As2 Cd1 Sn2 (C2) by r²SCAN+rVV10 => ρ_calc 5.66 g cm⁻³, energy relative to competing phases 15 meV atom⁻¹, atomisation energy per atom 3.01 eV per atom, electronic DOS g(E_F) 0.00 per eV per atom
HfZr3W2Re6 (Cm) by DFT (r2SCAN) => formation energy per atom -0.35 eV per atom
B22 Ir2 Os3 V9(101̄7) surface (P6̄m2) by DFT (r2SCAN) => surface energy γ 3.19 J/m²
La3 Ru7 (R3̄m) by DFT (r2SCAN) (remark: the magnetic order is undecided) => maximum magnetic moment on an individual atom 0.86 μB, magnetization 0.14 T, absolute value of the spin polarization at E_F 17 %
zinc aluminum selenide (ZnAl₂Se₄) (P3̄m1) by hybrid DFT (HSE06) => calculated band gap E_g 0.83 eV [observed: ZnAl2Se4 (I-4): band gap 3.52 eV (13 K, optical energy gap)]
Gd1 V1 (C2/m) by DFT (r2SCAN) => ρ_calc 7.13 g cm⁻³, energy relative to competing phases 71 meV atom⁻¹, atomisation energy per atom 4.28 eV per atom, electronic DOS g(E_F) 0.90 per eV per atom
I2 O1 Tb2(0001) surface (R3̄m) by r²SCAN+rVV10 => surface energy γ 0.15 J/m²
Fe5 Si1 (P6₃/mmc) by DFT (r2SCAN) => maximum magnetic moment on an individual atom 3.05 μB, magnetization 2.03 T, absolute value of the spin polarization at E_F 1 %, energetic preference for ferromagnetism over the lowest-lying alternative ordering 163.4 meV per magnetic atom
Au4 Cu1 Ni1 Pd2(112) surface (P4/mmm) by DFT-PBEsol => surface energy γ 1.33 J/m²
Hf1 O6 Ru1 Zn1 (P3̄1c) by DFT (r2SCAN) => mean atomic volume 11.2 Å^3/atom
Al1 As3 Ga2 S2 Zn2 (R3m) by hybrid DFT (HSE06) => calculated minimum vertical gap between the valence and conduction bands 1.60 eV, ρ_calc 4.45 g cm⁻³
TiFeSi (Pnma) by DFT (r2SCAN) => energetic preference for ferromagnetism over the lowest-lying alternative ordering 22.6 meV per magnetic atom